At the r2SCAN+U level, rhombohedral Al2NiO6Ti (R3, no. 146) shows a largest atomic moment of 1.68 μB, a magnetisation of 0.00 T and a lead of parallel spins over the best other order of -1.5 meV per magnetic atom.
At the r²SCAN level, cubic F10TlY3 (Fm-3m, no. 225) shows a density of 5.62 g/cm³, an energy above competing phases of -15 meV/atom and a cohesive energy of 5.79 eV/atom.
At the r²SCAN level, an orthorhombic BMn3(001) slab (Cmcm, no. 63) shows a surface energy of 2.52 J/m2.
At the r²SCAN level, CaAcAlHfO6 (Pc) shows a magnetic moment of 0.00 μB/atom.
At the HSE06 level, Cd4Te3Se (I-42m) shows a formation energy of -0.63 eV/atom.
According to r²SCAN, orthorhombic CaO4ScTb (P2_12_12_1, no. 19) has a density of 5.43 g/cm³ and an energy above competing phases of 45 meV/atom.
At the r2SCAN+U level, orthorhombic Ag2Mo3Ni2O12 (P2_12_12_1, no. 19) (elements: metals) shows an energy of the cheapest swap of two unlike atoms of 0.35 eV.
At the r²SCAN level, monoclinic ordered Ga0.5Al1.5O3 (P2_1/m, no. 11) shows a magnetic moment of 0.00 μB/atom.
According to r2SCAN+rVV10, tetragonal ordered Mg0.2Zn0.8Se (I-4m2, no. 119) has a volume of 23.1 Å³/atom.
At the r²SCAN level, tetragonal As2CsGe4Ru6Y2 (I4/mmm, no. 139) shows a formation energy of -0.64 eV/atom.
According to r²SCAN, trigonal Au4NTi2 (P-3m1, no. 164) (no spin) has a formation energy of -0.72 eV/atom.
According to r²SCAN, monoclinic FeMnO4Y (P2_1/c, no. 14) has a formation energy of -2.56 eV/atom.
At the r²SCAN level, a hexagonal Li2MgNi3O8(10-10) slab (P6_3mc, no. 186) shows an adsorption energy of H on an anion of -2.29 eV.
At the r2SCAN+rVV10 level, Li2Pd2In (R-3m) shows a density of 7.35 g/cm³, an energy above competing phases of 40 meV/atom, a cohesive energy of 3.44 eV/atom and a states at Fermi level of 0.35 per eV per atom.
At the r²SCAN level, rhombohedral LiLuO2 (R-3m, no. 166) shows a calculated least direct gap of 5.20 eV.
At the r2SCAN+rVV10 level, RuCd7As16 (I222) shows a formation energy of -0.04 eV/atom.
At the optB86b-vdW level, triclinic IKO47Ru11 (P1, no. 1) shows a density of 3.54 g/cm³.
According to r²SCAN, LiMg4RhF12 (I41md) has a calculated band gap of 2.49 eV.
According to a Pourbaix diagram (r2SCAN, with tabulated energies of ions and oxides), monoclinic MnN18Nb35 (Cm, no. 8) (pH: 7) has a driving force to decompose in water at pH 7 and 1.23 V of 5.56 eV per atom, a share of its atoms other than O and H that dissolve or leave as gas at pH 7 and 1.23 V of 33 % and a volume of the solids with oxygen that it turns into at pH 7 and 1.23 V, over its own of 2.1.
At the evGW0 level, dimorphite (As4S3) shows a calculated band gap of 3.49 eV.
At the band alignment (HSE06, as a correction to r2SCAN+rVV10) level, the (100) surface of CdGeN2 (Pna21) shows a limiting barrier from rutile TiO2 by HSE06 of -1.91 eV, a barrier for holes from rutile TiO2 by HSE06 of -1.91 eV and a barrier for electrons from rutile TiO2 by HSE06 at the most stable face of 0.83 eV.
According to r²SCAN, a neutral O vacancy in NaBa2OsO6 (Fm-3m) has a change of the net moment by a vacancy of 2.09 μB.
According to BEEF-vdW, cubic Bi8Co7Zr8 (F-43m, no. 216) has a density of 9.62 g/cm³, an energy above competing phases of 47 meV/atom and a states at Fermi level of 0.39 per eV per atom.
At the HSE06 level, LiInOF2 (Pnma) shows a calculated least direct gap of 4.61 eV.